First-principles data

Calculations on K2Li2TiSe4 [No. 12] with PET-OMat-S (machine-learned potential) yield a formation energy per atom of -1.19 eV per atom.

With PET-OMAD-S (machine-learned potential), we obtain for Nb3Mo2Ru [P4/mmm] a wavenumber of the lowest-lying optical phonon at the Brillouin zone centre (negative if imaginary) of 85.73 1/cm.

With PBEsol+U, we obtain for CdZn3O4 [R-3m] a theoretical electronic band gap of 0.55 eV. As measured, CdZn3O4 (alloy, P63mc) has a band gap of 2.46 eV (film, near-band-edge luminescence).

With PET-MAD-S 1.6 (machine-learned potential), we obtain for Sn5Ge4Si3 [P3m1] a single-crystal elastic constant C44 of 23.54 GPa, a ν_VRH of 0.283, an empirically estimated Vickers hardness of 4.280 GPa, a polycrystalline longitudinal sound velocity of 4.347 km/s, a polycrystalline shear wave velocity of 2.393 km/s and an elastic-constant Debye temperature TD of 264.4 K.

With HSE06 hybrid DFT, we obtain for RbAlPH [No. 186] (remark: without LO-TO splitting) a highest phonon wavenumber at q = 0 (without LO–TO splitting) of 1703 1/cm.

With PET-MAD-S 1.6 (machine-learned potential), we obtain for LiHg2AlSe4 [No. 82] a formation energy per atom of -0.76 eV per atom.

With DFT (PBEsol), we obtain for 10H-ZnS [P63mc] (-1.6% biaxial strain in the (0001) plane) a strain energy of 5.013 meV/atom and an avg. in-plane stress (+ = tension) of -2.657 GPa.

Calculations on YGaF6 [No. 225] with DFT (PBEsol) yield a modulus of rigidity (Hill average) of 39.28 GPa, a Young's modulus (Voigt–Reuss–Hill average) of 103.5 GPa, a single-crystal elastic constant C11 of 238.1 GPa, a single-crystal elastic constant C12 of 23.01 GPa and a single-crystal elastic constant C44 of 16.85 GPa.